{"compound": "Ba₂Cu₄Te₄O₁₁Cl₄", "space_group": "P-1", "method": "r2SCAN+U", "volume [Å^3/atom]": 17.9}
{"compound": "TlAgAcBr₅", "space_group": "C2/c", "method": "r2SCAN+rVV10", "volume [Å^3/atom]": 35.6}
{"compound": "Hf6ZnIn", "space_group": "P4/mmm", "method": "r²SCAN", "volume [Å^3/atom]": 20.6}
{"compound": "Ca₃BiP", "space_group": "P2/m", "method": "r2SCAN+rVV10", "volume [Å^3/atom]": 30.3}
{"compound": "Ti₃PtC", "space_group": "Cmcm", "method": "r²SCAN", "volume [Å^3/atom]": 14.1}
{"compound": "K2TlCaCl6", "space_group": "P21/c", "method": "r2SCAN+rVV10", "volume [Å^3/atom]": 28.6}
{"compound": "Ti₆FeRu", "space_group": "I4/mmm", "method": "r²SCAN", "volume [Å^3/atom]": 15.4}
{"compound": "Ti2Br3Cl3", "space_group": "Pm", "method": "r2SCAN+U+rVV10", "volume [Å^3/atom]": 26.9}
{"compound": "ZrGe", "space_group": "Cmcm", "method": "r²SCAN", "volume [Å^3/atom]": 18.8}
{"compound": "Na₂B₂S₇", "space_group": "C2/c", "method": "r²SCAN", "volume [Å^3/atom]": 20.1}
{"compound": "CrCl₂", "space_group": "P2₁/c", "method": "r2SCAN+U", "volume [Å^3/atom]": 23.5, "experiment": "CrCl2 (Pnnm): volume = 22.88 Å³/atom (diffraction)"}
{"compound": "La₂Ag₃InGa₄", "space_group": "P-4m2", "method": "r²SCAN", "volume [Å^3/atom]": 21.6}